{"formula": "cubic SnS2 (tin disulfide)", "sg": "#227", "xc": "PBE+D3(BJ)", "E_f [eV per atom]": -0.53, "lab value": "SnS2 (P-3m1): formation enthalpy = -167 kJ/mol (298 K)"}
{"formula": "tetragonal magnesium manganese selenide (MgMn3Se4)", "sg": "#115", "xc": "PBEsol", "remark": "doubtful", "CBM effective mass [m₀]": 1.77}
{"formula": "trigonal LuF3 (lutetium fluoride)", "sg": "#164", "case": "-1.2% biaxial strain in the (0001) plane", "xc": "PBE", "a-axis lattice constant [Å]": 3.826, "unit-cell parameter c [Å]": 4.261, "theoretical density [g/cm^3]": 7.131, "mean NN distance [Å]": 2.196, "minimum first-shell distance around F [Å]": 2.130, "longest F–X distance (X = first-shell neighbor) [Å]": 2.413, "lab value": "unstrained LuF3 (orthorhombic, Pnma): density = 8.3 g/cm³ (298 K)"}
{"formula": "rhombohedral Zr3Ge3N8", "sg": "#146", "case": "+1.6% biaxial strain in the (0001) plane", "xc": "PBE", "a-axis lattice constant [Å]": 10.25, "unit-cell parameter c [Å]": 6.449, "theoretical density [g/cm^3]": 5.128, "mean NN distance [Å]": 1.924, "minimum first-shell distance around N [Å]": 1.861, "longest N–X distance (X = first-shell neighbor) [Å]": 2.091}
{"formula": "rhombohedral In2Al3PSb4", "sg": "#160", "xc": "PBE", "remark": "doubtful", "electronic density of states near the Fermi level (within about 0.2 eV) [states/eV per atom]": 0.038}
{"formula": "tetragonal intermetallic Cd7Pb", "sg": "#123", "xc": "PET-OMat-S (machine-learned potential)", "incompressibility [GPa]": 36}
{"formula": "Ga4AsP3", "sg": "Amm2", "xc": "PBE", "average volume per atom [A^3/atom]": 21.5}
{"formula": "hexagonal molybdenum indium telluride (Mo3InTe3)", "sg": "#176", "case": "+1% biaxial strain in the (11-20) plane, other dimensions held", "xc": "PET-OMat-S (machine-learned potential)", "energy difference ΔE with respect to the unstrained lattice [meV atom⁻¹]": 1.962, "average in-plane stress (tensile positive) [GPa]": 1.120}
{"formula": "cubic lithium cobalt fluoride (Li4CoF7)", "sg": "#216", "case": "+1.5% biaxial strain in the (001) plane", "xc": "PBE", "theoretical density [g/cm^3]": 2.476}
{"formula": "mitrofanovite Pt3Te4", "sg": "#166", "case": "-0.8% biaxial strain in the (0001) plane", "xc": "LAK", "electronic density of states near the Fermi level (within about 0.2 eV) [states/eV per atom]": 0.297}
{"formula": "monoclinic WMoS2Se2", "sg": "#6", "case": "-1.5% biaxial strain in the (001) plane, other dimensions held", "xc": "r²SCAN", "remark": "doubtful", "CBM effective mass [m₀]": 0.52}
{"formula": "La2LuAlO6", "sg": "Cm", "xc": "PBE", "theoretical density [g/cm^3]": 6.465, "mean NN distance [Å]": 2.080, "a-axis lattice constant [Å]": 12.76, "length of lattice vector b [Å]": 3.753, "unit-cell parameter c [Å]": 6.295, "angle β between the conventional lattice vectors a and c [°]": 101.1}
{"formula": "tetragonal GaSbP2", "sg": "#115", "xc": "optB88-vdW", "electronic density of states near the Fermi level (within about 0.2 eV) [states/eV per atom]": 0.444, "average Fermi velocity [10⁵ m/s]": 4.971}
{"formula": "tetragonal intermetallic Ru3RhAl4", "sg": "#123", "case": "P4/mmm order with 50% unlike pairs", "xc": "vdW-DF-cx", "remark": "doubtful: it includes the strain energy of another functional's geometry", "ΔE relative to the Im-3m configuration [meV atom⁻¹]": -3.540}
{"formula": "trigonal yttrium scandium gallium oxide (YScGa2O6)", "sg": "#164", "xc": "SevenNet-0 (machine-learned potential)", "E_f [eV per atom]": -2.72}
{"formula": "monoclinic SnSiO4", "sg": "#3", "case": "-3% uniaxial strain along [010]", "xc": "PBEsol", "average volume per atom [A^3/atom]": 13.7}
{"formula": "rhombohedral lithium niobium molybdenum oxide (LiNbMoO6)", "sg": "#146", "xc": "PET-OMat-S (machine-learned potential)", "average volume per atom [A^3/atom]": 12.3}
{"formula": "MoReB2", "sg": "I41md", "xc": "LAK", "electronic density of states near the Fermi level (within about 0.2 eV) [states/eV per atom]": 0.537}
{"formula": "orthorhombic cobalt nickel silicide (Co3Ni2Si10)", "sg": "#71", "case": "+2% biaxial strain in the (001) plane", "xc": "PBEsol", "electronic density of states near the Fermi level (within about 0.4 eV) [states/eV per atom]": 0.229, "energy difference ΔE with respect to the unstrained lattice [meV atom⁻¹]": 9.662, "average in-plane stress (tensile positive) [GPa]": 6.347}
{"formula": "cubic SrNbO3", "case": "-2.4% biaxial strain in the (001) plane", "xc": "PBE", "average volume per atom [A^3/atom]": 13.0, "lab value": "unstrained SrNbO3 (Pnma): volume = 13.07 Å³/atom (diffraction)"}
{"formula": "hexagonal tungsten molybdenum nitride (W6MoN7)", "sg": "#187", "case": "+3% biaxial strain in the (11-20) plane", "xc": "PBEsol", "strain along the (11-20) plane normal [%]": -1.789}
{"formula": "Lu6AuCd", "sg": "Pm-3", "case": "at 6 GPa", "xc": "PBE", "average volume per atom [A^3/atom]": 23.6}
{"formula": "monoclinic In2SiGeO7", "sg": "#8", "case": "on the lattice of Y2SiGeO7", "xc": "PBEsol", "remark": "doubtful", "directionally averaged hole effective mass (harmonic mean) [m₀]": 1.450}
{"formula": "hexagonal W2Se3Te", "sg": "#187", "case": "P3m1 order with 15% unlike pairs", "xc": "optB86b-vdW", "remark": "doubtful: it includes the strain energy of another functional's geometry", "E_f [eV per atom]": -0.40}
{"formula": "cubic intermetallic FeCoPt2", "sg": "#225", "xc": "r²SCAN", "remark": "not the ground state", "electronic density of states near the Fermi level (within about 0.2 eV) [states/eV per atom]": 0.680, "average Fermi velocity [10⁵ m/s]": 4.237, "spin polarization near E_F [%]": -60.16, "maximum atom-resolved spin moment [μB]": 3.342}
{"formula": "cubic gold indium chromium selenide (AuInCr4Se8)", "sg": "#216", "xc": "r²SCAN", "remark": "doubtful: it includes the strain energy of another functional's geometry", "E_f [eV per atom]": -0.73}
{"formula": "orthorhombic In2Ga3P2As3", "sg": "#44", "case": "-1.5% uniaxial strain along [001]", "xc": "CHGNet 0.3.0 (machine-learned potential)", "energy difference ΔE with respect to the unstrained lattice [meV atom⁻¹]": 0.376, "uniaxial stress (tension positive) [GPa]": -0.291}
{"formula": "trigonal Hf2SeTe3", "sg": "#156", "case": "at 6 GPa", "xc": "PBE+D3(BJ)", "a-axis lattice constant [Å]": 3.660, "unit-cell parameter c [Å]": 12.79, "theoretical density [g/cm^3]": 9.163, "mean NN distance [Å]": 2.771, "average of the 6 shortest interatomic distances from the Hf site [Å]": 2.791}
{"formula": "hexagonal CaYNH2", "sg": "#187", "xc": "rev-vdW-DF2", "E_f [eV per atom]": -0.38}
{"formula": "orthorhombic InOCl (indium oxychloride)", "sg": "#70", "xc": "PBE", "E_f [eV per atom]": -1.08}
{"formula": "rhombohedral AgInSe2 (silver indium selenide)", "sg": "#160", "xc": "PET-MAD-S 1.6 (machine-learned potential)", "average volume per atom [A^3/atom]": 28.2, "lab value": "AgInSe2 (I-42d): volume = 27.27 Å³/atom (diffraction)"}
{"formula": "rhombohedral hafnium tantalum niobium carbide (HfTa2Nb2C5)", "sg": "#160", "xc": "PBE", "electronic density of states near the Fermi level (within about 0.2 eV) [states/eV per atom]": 0.294}